Formula & Symmetry & System & observed & Method & Remark & Computed minimum direct band gap [eV] \\
\hline
gallium aluminum oxide Ga$_3$AlO$_6$ & R3 & - & Al0.5Ga1.5O3 (alloy, monoclinic beta, C2/m): band gap 5.15 eV (film, XPS energy loss onset) & optB88-vdW & - & 3.514 \\
hafnium oxide HfO$_2$ & P4$_2$/nmc & (001) in-plane biaxial strain of -2% & unstrained HfO2 (phase not stated): smallest direct gap 5.9 eV & HSE06@PBE & - & 6.564 \\
vacancy-ordered double perovskite Cs$_2$PbCl$_6$ & - & - & - & HSE06@PBE & - & 2.552 \\
orthorhombic MgSiN$_2$ & Pna2$_1$ & (001) in-plane biaxial strain of +1.6% & MgSiN2 (Pna21): smallest direct gap 6.35 eV (film, optical transmittance) & DFT (PBE) & - & 4.167 \\
BaSr2Ti3O9 & P4/mmm & +1.6% biaxial strain in the (001) plane & - & GLLB-SC & - & 3.965 \\
nickel oxide NiO$_2$ & P6$_3$/mmc & - & - & r2SCAN+rVV10 & - & 1.432 \\
In$_3$Al$_3$P$_4$As$_2$ & Cm & - & - & HSE06@PBE & - & 1.877 \\
BaCaTi2O6 & Amm2 & - & - & B3LYP & - & 4.542 \\
Si$_3$Ge$_5$ & Pmm2 & - & - & LAK & - & 1.183 \\
aluminum arsenide AlAs & - & (110) in-plane biaxial strain of +0.8% & unstrained AlAs (cubic, F-43m): smallest direct gap 2.95 eV & GW (G0W0 from PBEsol) & - & 2.755 \\
α-LiAlO$_2$ & - & at 12 GPa & - & HSE06@PBE & - & 8.940 \\
magnesium zinc chloride Mg$_2$ZnCl$_6$ & C2/m & - & - & HSE06@PBE & - & 6.039 \\
strontium titanium oxide SrTiO$_3$ & Amm2 & - & SrTiO3 (cubic perovskite, Pm-3m): smallest direct gap 3.77 eV (single crystal, 300 K, spectroscopic ellipsometry) & HSE03 & - & 3.720 \\
magnesium oxide MgO & - & - & band gap 7.8 eV & GW (G0W0 from PBE) & - & 7.158 \\
Pb$_2$SSe & R$\bar{3}$m & - & PbS0.5Se0.5 (alloy, Fm-3m): band gap 0.33 eV (300 K) & HSE06@PBE & - & 0.595 \\
indium gallium selenide In$_5$GaSe$_6$ & - & sheet & - & HSE06@PBE & - & 2.265 \\
CsInSe & Cmcm & - & - & DFT (PBE) & doubtful: the gap is so narrow that the bands may be crossed or inverted & 0.410 \\
Al$_2$PAs & P3m1 & at 1 GPa & - & GW (G0W0 from PBEsol) & - & 2.572 \\
strontium zinc tungsten oxide Sr$_2$ZnWO$_6$ & Fm$\bar{3}$m & at 8 GPa & - & HSE06@PBE & - & 4.960 \\
titanium zirconium oxide TiZrO$_4$ & Cmmm & lattice fixed to that of TiGeO$_4$ & unstrained TiZrO4 (alloy, Pbcn): band gap 3.65 eV (diffuse reflectance at room temperature) & hybrid DFT (HSE06) & - & 4.247 \\
InGaSeTe & P$\bar{6}$m2 & - & - & PBEsol+D3(BJ) & - & 0.397 \\
ZnAl2Se2Te2 & C2 & - & - & HSE06@PBE & - & 2.208 \\
SbSeI & Pnma & - & - & PBE0@PBE & - & 2.609 \\
silver gallium telluride AgGaTe$_2$ & I$\bar{4}$2d & - & band gap 1.32 eV & DFT (PBEsol) & - & 0.274 \\